{"formula": "β′-AgZn", "sg": "No. 221", "case": "+1% uniaxial strain along [111]", "xc": "WC", "D(E) averaged from about 0.2 eV below to about 0.2 eV above EF [states/eV per atom]": 0.251, "mean Fermi velocity ⟨vF⟩ [10⁵ m/s]": 14.01}
{"formula": "monoclinic GaInO₃", "xc": "PBE", "volume [Å3/atom]": 12.9, "expt.": "GaInO3 (P63/mmc): volume 11.42 Å³/atom (diffraction)"}